stetindite (cerium(IV) orthosilicate) by r²SCAN0 -> V/N 12.4 Å³ per atom [observed: volume = 12.49 Å³/atom (diffraction)]
Ca3SnN3 [R-3] by r2SCAN meta-GGA -> V/N 18.4 Å³ per atom
RaSiO3 [R-3m] by r2SCAN meta-GGA -> V/N 12.6 Å³ per atom
ScMg8 [I4/mmm] by r2SCAN meta-GGA -> V/N 22.6 Å³ per atom
orthorhombic magnesium germanium nitride [Pna21] by DFT (PBEsol) -> V/N 11.8 Å³ per atom
InAs2Te [P4/mmm] by r²SCAN+rVV10 -> V/N 24.4 Å³ per atom
NdCu3Ga4O12 [Im-3] by r²SCAN+U -> V/N 9.8 Å³ per atom
BiZnO3 [R3] by r²SCAN+rVV10 -> V/N 12.5 Å³ per atom
Sr2Ti3O8 [Cmmm] by r²SCANh -> V/N 11.6 Å³ per atom
CaCuN [P42/mmc] by r²SCAN+rVV10 -> V/N 15.0 Å³ per atom
ordered HgSnSb1.5As0.5 [C2] by r²SCAN+rVV10 -> V/N 32.7 Å³ per atom
RbCu4Se3 [P4/mmm] by DFT (PBEsol) -> V/N 19.4 Å³ per atom
Ba4AlSi3 [Pmm2] by r2SCAN meta-GGA -> V/N 33.2 Å³ per atom
RbIr4Sb12 [Im-3] by r2SCAN meta-GGA -> V/N 24.6 Å³ per atom
Cu4HfTe4 [P-43m] by r2SCAN meta-GGA -> V/N 24.8 Å³ per atom
wurtzite-stannite Cu2CdGeS4 [Pmn21] by r²SCAN+rVV10 -> V/N 19.5 Å³ per atom [observed: volume = 19.85 Å³/atom (diffraction)]